Computed values

Compound; Space group; Case; Method; Remark; Volume [Å³/atom]; experiment
Zn2AgI5; P1, No. 1; under 4.5 GPa pressure; PET-OMat-S (machine-learned potential); -; 30.8; -
BAl3P2Sb2; Cm; -; GGA-PBEsol; -; 21.7; -
Ti2SSe3; Pm, No. 6; uniaxial [100] strain of -1.5%; r2SCAN+D3(BJ); -; 20.9; -
PtMoTe4; P-3m1, No. 164; -; r2SCAN+rVV10; -; 26.5; -
InAg3La2; Cm, No. 8; -; PET-OMat-S (machine-learned potential); -; 25.5; -
Nb3TaP3N; Cm, No. 8; -; HSE; -; 14.4; -
AlTiIrTa; F-43m, No. 216; -; HISS; not the ground state; 15.5; -
MgYAuGa; F-43m; -; DFT-LDA; -; 19.2; -
GaRuMg; Pmmm, No. 47; -; r²SCAN; -; 18.1; -
AlScN2; P4/mmm, No. 123; -; GGA-PBEsol; -; 9.9; -
cubic Ti3Sb; -; -; HSE; -; 17.4; volume 17.76 Å³/atom (diffraction)
AlRuSc2; P4/mmm, No. 123; under 1.5 GPa pressure; GGA-PBEsol; -; 17.2; -